Simulation summary

Compound, Space group, System, measured, Method, Remark, Result
orthorhombic CsPbBr3, Pnma, -1% uniaxial strain along [100], "unstrained CsPbBr3 (Pnma): volume 39.66 Å³/atom (293 K, diffraction)", r²SCAN, -, volume per atom 38.3 A^3/atom
In5 N2 P3, Imm2, -2.25% strain applied along the [100] axis, -, MACE-MPA-0 (machine-learned potential), -, "strain-induced change in total energy 2.942 meV/atom; uniaxial stress (+ tensile, − compressive) -1.933 GPa"
Cd1 S2 Zn1, P3m1, -3.6% strain applied along the [1-100] axis, -, PBE+D3(BJ), -, "strain-induced change in total energy 4.770 meV/atom; uniaxial stress (+ tensile, − compressive) -1.837 GPa"
InGaO3, R-3, -, "InGaO3 (β-Ga2O3 type, C2/m): band gap 3.3 eV (approximate)", HSE06@PBE, -, computed band-gap energy 2.95 eV
AlNb2, P63/mmc, -, -, PW91, -, mean density of states in a window of roughly ±0.2 eV centred on EF 0.766 states/eV per atom
Ga2 Se2 Te1, R3m, -, -, r2SCAN+D3(BJ), doubtful: it includes the strain energy of another functional's geometry, ΔEf -0.40 eV/atom
As2 In3 P1, Pmm2, (001) in-plane biaxial strain of -1%, -, MACE-MPA-0 (machine-learned potential), -, strain-induced change in total energy 1.137 meV/atom; average in-plane stress (tensile positive) -0.640 GPa
Al1 C1 Cr1 Ta1, P-3m1, under an applied pressure of 5 GPa, -, MACE-MPA-0 (machine-learned potential), -, volume per atom 12.7 A^3/atom